{"formula": "Zn2MoO4 (zinc molybdenum oxide)", "sg": "No. 15", "case": "-1.2% uniaxial strain along [010]", "xc": "DFT-PBEsol", "remark": "doubtful", "average electron effective mass [m0]": 0.43}
{"formula": "Ca3Ag3SbP2", "sg": "No. 174", "xc": "PET-MAD-S 1.6 (machine-learned potential)", "mean atomic volume [Å^3/atom]": 21.5}
{"formula": "CaRuCuSi2 (calcium ruthenium copper silicide)", "sg": "No. 22", "case": "I-4m2 order", "xc": "DFT (r2SCAN)", "mean atomic volume [Å^3/atom]": 16.3}
{"formula": "HfZrIr2Co2Tl2", "sg": "No. 115", "xc": "hybrid DFT (HSE06)", "mean atomic volume [Å^3/atom]": 17.0}
{"formula": "Cs6TeSO8F2", "sg": "F-43m", "case": "+3% biaxial strain in the (111) plane", "xc": "DFT (r2SCAN)", "mean atomic volume [Å^3/atom]": 25.7}
{"formula": "Sn3NbN (tin niobium nitride)", "sg": "No. 221", "xc": "PET-OMat-S (machine-learned potential)", "frequency of the lowest Γ-point optical mode (negative values denote imaginary frequencies) [1/cm]": -68.77}
{"formula": "CaSnNb2O8 (calcium tin niobium oxide)", "sg": "No. 119", "xc": "hybrid DFT (HSE06)", "calculated bandgap energy [eV]": 3.74}
{"formula": "ScIn2B2N5", "sg": "No. 160", "xc": "DFT (r2SCAN)", "directional harmonic mean hole mass ⟨1/mh*⟩⁻¹ [m0]": 0.534}
{"formula": "UAsTe", "sg": "No. 129", "xc": "DFT (r2SCAN)", "mean atomic volume [Å^3/atom]": 26.2, "observed": "volume = 25.36 Å³/atom (diffraction)"}
{"formula": "SrGaTaS5 (strontium gallium tantalum sulfide)", "sg": "No. 15", "xc": "DFT (r2SCAN)", "directional harmonic mean hole mass ⟨1/mh*⟩⁻¹ [m0]": 0.291}
{"formula": "Sr2AuZn2Sb3", "sg": "P63/mmc", "case": "at 0.5 GPa", "xc": "hybrid DFT (HSE06)", "calculated bandgap energy [eV]": 0.00}
{"formula": "ZnHgSSe", "sg": "No. 156", "xc": "evGW@r2SCAN", "calculated minimum vertical band gap [eV]": 1.349}